formula; symmetry; system; method; remark; ΔH_f [eV per atom]; measured
orthorhombic Co3Fe2Ni3; Pmmm; -; DFT (PBEsol); -; 0.0; -
monoclinic BaF10Ni3Sr; C2/m; -; PBE+U; -; -3.1; -
monoclinic Cd2F6Hg; C2/m; -; SevenNet-0+D3(BJ) (machine-learned potential); -; -1.9; -
hexagonal BP (boron monophosphide); P63/mmc; -; rev-vdW-DF2; -; 0.0; BP (phase not stated): formation enthalpy -27.6 kcal/mol, or -0.598 eV/atom (298 K, crystalline, fluorine bomb calorimetry)
monoclinic Ge5Si5Ta2W3; Cm; -; PET-OMAD-S (machine-learned potential); -; -0.3; -
KCo2O3; R-3m; -; PBE+U; -; -1.4; -
monoclinic F9PbTlV2; C2/c; -; PBE+U; -; -2.9; -
monoclinic Ba4O8SnTi; C2/m; -; DFT (PBEsol); doubtful: it includes the strain energy of another functional's geometry; -2.7; -
tetragonal NbRu2Ta; P4/mmm; -; DFT (LDA); doubtful: it includes the strain energy of another functional's geometry; -0.2; -
rhombohedral CuInSSe; R3m; -; PBE+D3(BJ); doubtful: it includes the strain energy of another functional's geometry; -0.4; -
TmCrSi2O7; Cmme; -; PBE+U; -; -3.2; -
orthorhombic N5Sc3Y2; Immm; -; DFT (r2SCAN); -; -2.0; -
orthorhombic LiFePO4 (lithium ferrophosphate); Fdd2; magnetic ordering: ferromagnetic; DFT (PBE); -; -1.9; LiFePO4 (Pnma): formation enthalpy -1616 kJ/mol, or -2.393 eV/atom (high-temperature drop calorimetry)
trigonal AlAsGaN; P3m1; -; PET-OMat-S (machine-learned potential); -; -0.3; -
rhombohedral ScAlO3 (scandium orthoaluminate); R32; -; DFT (PBE); doubtful: it includes the strain energy of another functional's geometry; -3.2; -
monoclinic CoCu2O5Sr2; C2; -; PBE+U; -; -1.8; -
Heusler CuNi2Sn; -; -; DFT (PBE); -; -0.1; -
15R-carborundum; -; -; BLYP; doubtful: it includes the strain energy of another functional's geometry; -0.3; formation enthalpy -0.34 eV/atom (15R, 298 K)
hexagonal MoNbSe8W2; P-6m2; -; DFT (LDA); doubtful: it includes the strain energy of another functional's geometry; -0.7; -
demicheleite-(Cl) (bismuth thiochloride); Pnma; -; MACE-MPA-0+D3(BJ) (machine-learned potential); doubtful: it relaxed to a cell whose proportions differ from the given one's by over 8%; -0.8; formation enthalpy -207.5 kJ/mol (powder, 298 K, decomposition pressure measurements)
cubic K4SnO4 (potassium orthostannate); P-43m; -; DFT (r2SCAN); doubtful: it includes the strain energy of another functional's geometry; -1.5; -
Cs3TlCl6; Fm-3m; -; DFT (PBE); -; -1.5; -
SrSn6N8; Imm2; -; DFT (PBE); doubtful: it includes the strain energy of another functional's geometry; 0.3; -
In3AlP4; Pmmm; -; DFT (LDA); -; 0.1; -
tetragonal CdMgO4Zn2; P-42m; -; SevenNet-0 (machine-learned potential); -; -1.6; -
tetragonal O6Pb2SnTi; P4/mmm; -; DFT (PBE); doubtful: it includes the strain energy of another functional's geometry; -1.7; -
monoclinic Si2VZr; P21/m; -; PET-MAD-S 1.6 (machine-learned potential); -; -0.6; -
LuRhCo; Imma; -; RPBE; doubtful: it includes the strain energy of another functional's geometry; -0.4; -
tetragonal K2PdBr4 (dipotassium tetrabromopalladate); P4/mmm; -; TPSS; doubtful: it includes the strain energy of another functional's geometry; -1.2; formation enthalpy -938.1 kJ/mol, or -1.389 eV/atom (298.15 K, National Bureau of Standards selected thermochemical value)
hexagonal O2WZr; P-6; -; DFT (r2SCAN); doubtful: it includes the strain energy of another functional's geometry; -1.6; -
hexagonal AlPdY; -; -; LAK; doubtful: it includes the strain energy of another functional's geometry; -0.8; -
tetragonal Cd4HgS4Se; I-4m2; -; PET-OMAD-S (machine-learned potential); -; -0.5; -